DFT results

Bi₃ScS₃Te₃ (space group Pm) was studied in PET-OMat-S+D3(BJ) (machine-learned potential), where its shear modulus (Hill average) equals 20.35 GPa, its Young's modulus (Hill average) equals 51.33 GPa and its Poisson's ratio (Hill average) equals 0.261.
L12 FePt3 (space group Pm-3m) was studied in MACE-MPA-0 (machine-learned potential) (remark: not the ground state), where its volume equals 15.0 Å³ per atom. As measured, it has a volume of 14.42 Å³/atom (diffraction).
Within HSE06, MgLaCo₂P₂ (space group P3̄m1) is found to have a lowest optical phonon at the zone centre (negative if imaginary) of 104.3 cm⁻¹.
NaCa₂PO (space group P4/mmm) was studied in r2SCAN, where its hole mass (harmonic mean over directions) equals 0.279 m_e.
Within PBEsol, ordered Hg₀.₄Cd₀.₆S₀.₈Se₀.₂ (space group R3m) (remark: without LO-TO splitting) is found to have a highest zone-center phonon frequency of 288 cm⁻¹.
V3Ge (space group P4/mmm) was studied in HSE06, where its density of states within about 0.2 eV of the Fermi level equals 0.771 states/eV per atom and its mean Fermi velocity equals 2.899 10⁵ m/s.
Within B3PW91, wurtzite CdS (-2% uniaxial strain parallel to [0001]) is found to have a calculated smallest direct gap of 2.542 eV. Measurements on unstrained CdS (P63mc) find a band gap of 2.4 eV (295 K).
Within r2SCAN, NaBGeO₄ (space group I4̄) is found to have a volume of 11.4 Å³ per atom.